ordered MnSi0.5Ge0.5 (space group P2_1) by PET-OMat-S (machine-learned potential) => atomic volume 12.6 Å^3/atom
Cu4Hg2SnPbSe8 (space group Imm2) by PBEsol => atomic volume 24.8 Å^3/atom
Ag2Ta3 (space group Fmmm) by r²SCAN+SOC => atomic volume 17.5 Å^3/atom
Ca2Mg10Al3Ga (space group C2) by HSE06 => atomic volume 23.8 Å^3/atom
CoSrSeO6 (space group P312) by r2SCAN => atomic volume 12.3 Å^3/atom
Al4CO4 (space group Cmc2_1) by MACE-MPA-0+D3(BJ) (machine-learned potential) => atomic volume 12.3 Å^3/atom; vs experiment: volume = 12.46 Å³/atom (diffraction)
Sn6Co4Ca (space group I-42m) by PET-OMat-S (machine-learned potential) => atomic volume 19.3 Å^3/atom
plattnerite (PbO2) by MACE-MPA-0 (machine-learned potential) => atomic volume 14.9 Å^3/atom; vs experiment: volume = 13.88 Å³/atom (diffraction)